PBEsol+D3 predicts that monoclinic AgGaOSe (Pm, monoclinic) has a DOS within ~0.2 eV of E_F of 0.182 states/eV per atom. HSE predicts that rhombohedral ScAlO3 (R32, rhombohedral) has a computed E_g^dir of 6.366 eV. MACE-MPA-0 (machine-learned potential) predicts that tetragonal YTi2TaO8 (I-4m2, tetragonal) has a bulk modulus B of 187 GPa. GGA-PBEsol gives hexagonal ordered W0.25Mo0.75N (P6_3mc, hexagonal) a bulk modulus B of 375 GPa. revPBE predicts that rhombohedral ordered Sc0.5In0.5N (R-3m, rhombohedral) (+4.5% uniaxial deformation along [1-100]) has a computed band gap of 1.71 eV. GGA-PBE predicts that orthorhombic GaNbO4 (Cmmm, orthorhombic) (+0.5% isotropic strain within the (001) plane) has a lowest ω_opt(Γ) (< 0 if imaginary) of -62.22 1/cm and a mean clamped-ion dielectric constant of 5.654. Measurements on BaZrO3 (cubic perovskite, Pm-3m) at ambient pressure find a smallest direct gap of 4.89 eV (UV-visible transmittance). HSE gives cubic BaZrO3 (Pm-3m, cubic) (1.5 GPa) a computed E_g^dir of 4.976 eV. MACE-MPA-0 (machine-learned potential) predicts that Zr2Ta5C7 (C2/m) has a G_H of 219.4 GPa and a Young's modulus E in the Hill approximation of 545.2 GPa. In experiments on HgSe (F-43m), the highest zone-centre phonon is 133 cm⁻¹ (90 K, Raman scattering). GGA-PBEsol predicts that zinc-blende HgSe (F-43m) (remark: without LO-TO splitting) has a highest optical phonon frequency at Γ of 125 1/cm. B3LYP gives Al3InP4 (P-43m) (-0.5% uniaxial strain along [001]) a computed E_g^dir of 3.001 eV. As measured, unstrained Se (P3121) has a volume of 27.26 Å³/atom (diffraction). r2SCAN+D4 gives trigonal Se (P3221) (+1.6% biaxial strain in the (10-10) plane) a V/N of 27.5 Å3/atom. Measurements on unstrained SiO2 (P3121) find a volume of 12.58 Å³/atom (diffraction). GGA-PBE gives low quartz (SiO2) (+1% isotropic strain within the (0001) plane) a V/N of 13.7 Å3/atom. rSCAN gives tetragonal CeRu2Si2 (I4/mmm, tetragonal) a DOS within ~0.2 eV of E_F of 1.022 states/eV per atom, a spin polarization P close to the Fermi level of 37.13 % and a maximum atom-resolved spin moment of 0.369 μ_B. SevenNet-l3i5 (machine-learned potential) predicts that orthorhombic Hf2ZrNbO8 (Pmm2, orthorhombic) (remark: without LO-TO splitting) has a highest optical phonon frequency at Γ of 645 1/cm. GGA-PBEsol predicts that rhombohedral NbTiN2 (R3m, rhombohedral) has a D_calc of 5.633 g/cm³, a ⟨d_NN⟩ of 1.985 Å, a lattice constant a of 3.254 Å, a unit cell dimension c of 16.27 Å and a mean distance between the niobium site and the 4 closest atoms of 2.047 Å. PBEsol+SOC gives cubic NiPd (Pm-3m, cubic) (1.5 GPa) a DOS within ~0.2 eV of E_F of 1.517 states/eV per atom, a Fermi velocity averaged over the Fermi surface of 2.441 10⁵ m/s and a maximum atom-resolved spin moment of 0.693 μ_B.